Calculated properties

compound & symmetry & case & theory & remark & result & measured \\
\hline
Ga6AlAsSb6 & Imm2 & +1% uniaxial strain along [100] & SG4 & - & volume 27.7 Å³ per atom & - \\
Ba2PbSrO4 & Cmmm & - & HSE06 & - & density 6.806 g/cm³; mean distance to the nearest neighbour 2.657 Å; lattice constant a 7.606 Å; lattice constant b 10.69 Å; lattice constant c 3.800 Å; mean distance from Ba to its 6 nearest neighbours 2.684 Å & - \\
Sr2SiF8 & C2/m & - & SCAN+rVV10 & - & formation energy -3.93 eV per atom & - \\
L12 NbRh$_3$ & - & -2% biaxial strain in the (111) plane & r2SCAN & - & density of states within about 0.2 eV of the Fermi level 0.507 states/eV per atom; mean Fermi velocity 5.675 10⁵ m/s; mean in-plane stress, positive in tension -13.45 GPa & - \\
ordered Hg$_{0.25}$Zn$_{0.25}$Cd$_{0.5}$S$_{0.25}$Se$_{0.75}$ & Cm & - & Stillinger-Weber (force field) & - & shear modulus (Hill average) 29.27 GPa; Young's modulus (Hill average) 75.48 GPa; highest zone-centre vibration of the computed cell 407.5 cm⁻¹; energy of mixing from HgZn3SSe3 and HgCd3SSe3 in the Cm structure 4.971 meV/atom; Poisson's ratio (Hill average) 0.289; longitudinal speed of sound in a polycrystal 4.014 km/s & - \\
Ti$_5$Cu & Cmmm & - & PET-MAD-S 1.6 (machine-learned potential) & - & lowest optical phonon at the zone centre (negative if imaginary) 121.3 cm⁻¹ & - \\
YGa & Cmcm & - & PET-MAD-S 1.6 (machine-learned potential) & without LO-TO splitting & highest zone-center phonon frequency 197 cm⁻¹ & - \\
MgSc$_2$Hf & Cmmm & - & vdW-DF-C09 & - & density of states within about 0.4 eV of the Fermi level 1.062 states/eV per atom & - \\
RbVOBr2Cl2 & C2 & - & r2SCAN & doubtful & hole mass (harmonic mean over directions) 3.162 m_e & - \\
Hf$_2$BSe & R3m & - & MACE-MPA-0 (machine-learned potential) & without LO-TO splitting & highest zone-center phonon frequency 456 cm⁻¹ & - \\
Cu2Ga & P-3m1 & - & PET-OMAD-S (machine-learned potential) & - & elastic constant C11 192.4 GPa; elastic constant C12 109.4 GPa; elastic constant C13 64.67 GPa; elastic constant C33 213.2 GPa; elastic constant C44 22.34 GPa & - \\
iron dicarbide (FeC$_2$) & Cmmm & on the lattice of FeB2 & r2SCAN & - & net magnetic moment 0.66 μB per atom & - \\
ScCdGa & P$\bar{6}$m2 & on the lattice of ScAgGa & PBEsol & - & theoretical band gap 0.00 eV & - \\
zinc-blende CdSe & F-43m & -1% biaxial strain in the (110) plane & HSE06 & - & theoretical smallest direct gap 1.467 eV; energy relative to the unstrained cell 1.405 meV/atom; mean in-plane stress, positive in tension -0.789 GPa & unstrained CdSe (sphalerite, F-43m): band gap 1.7 eV (300 K, direct) \\
HgZn3Se2Te2 & R3m & +2% uniaxial strain along [1-100], other dimensions held & Stillinger-Weber (force field) & - & lowest optical phonon at the zone centre (negative if imaginary) 37.27 cm⁻¹ & - \\
Ti4ZrMo3C4 & R3m & - & r2SCAN & - & density of states within about 0.4 eV of the Fermi level 0.801 states/eV per atom & - \\
potassium hydrogen fluoride (KHF$_2$) & R$\bar{3}$m & - & LDA & - & volume 15.5 Å³ per atom & KHF2 (I4/mcm): volume 13.68 Å³/atom (diffraction) \\
NbIrP & P$\bar{6}$2m & - & PET-MAD-S 1.6 (machine-learned potential) & - & lowest optical phonon at the zone centre (negative if imaginary) 108.7 cm⁻¹ & - \\
hexagonal diamond Sn & P63/mmc & -1% biaxial strain in the (0001) plane & GFN1-xTB (tight binding) & - & lowest optical phonon at the zone centre (negative if imaginary) 23.02 cm⁻¹ & - \\
MgScCuP$_2$ & P3m1 & - & PBEsol & - & lowest optical phonon at the zone centre (negative if imaginary) 93.58 cm⁻¹ & - \\
NaLiCuPS4 & I-4 & - & PBEsol & without LO-TO splitting & highest zone-center phonon frequency 516 cm⁻¹ & - \\
HfRhIrSn & F$\bar{4}$3m & - & LDA & - & volume 16.5 Å³ per atom & - \\
KLaSnF6 & P3 & - & PBEsol & - & volume 15.4 Å³ per atom & - \\
K$_3$VS$_2$Se$_2$ & Cmm2 & - & HSE06 & doubtful: it includes the strain energy of another functional's geometry & formation energy -1.18 eV per atom & - \\
ZrTiRuN$_3$ & P312 & - & PBEsol & - & elastic constant C33 632.0 GPa; elastic constant C44 138.5 GPa; Poisson's ratio (Hill average) 0.297; longitudinal speed of sound in a polycrystal 7.859 km/s; transverse speed of sound in a polycrystal 4.223 km/s; elastic Debye temperature 645.6 K & - \\
Mg3Cu2Sn & P4/mmm & - & PET-OMAD-S (machine-learned potential) & - & lowest optical phonon at the zone centre (negative if imaginary) 50.48 cm⁻¹ & - \\
GaAlAsSb & P3m1 & - & PBEsol & - & bulk modulus 61 GPa & - \\
Mg$_2$CdSe$_2$Te & Cmc2$_1$ & - & PET-MAD-S 1.6 (machine-learned potential) & - & formation energy -1.14 eV per atom & - \\
Fe$_3$Zn & Pm$\bar{3}$m & - & MACE-MPA-0 (machine-learned potential) & - & shear modulus (Hill average) 49.33 GPa; Young's modulus (Hill average) 133.6 GPa; elastic constant C11 175.0 GPa; elastic constant C12 141.5 GPa; elastic constant C44 97.71 GPa; Poisson's ratio (Hill average) 0.354 & - \\
Ti$_2$Ru$_3$RhAl$_2$ & P4/mmm & - & PBEsol & - & resistivity at 300 K 8.9 μΩ cm & - \\
CoCu & Pm-3m & - & LDA & - & density of states within about 0.2 eV of the Fermi level 0.814 states/eV per atom; mean Fermi velocity 3.389 10⁵ m/s; spin polarisation near the Fermi level -72.55 %; largest spin moment on one atom 1.344 μB & - \\
YTiCu2 & P4/mmm & - & HSE06 & - & density of states within about 0.2 eV of the Fermi level 0.508 states/eV per atom; spin polarisation near the Fermi level -10.52 %; largest spin moment on one atom 1.100 μB & - \\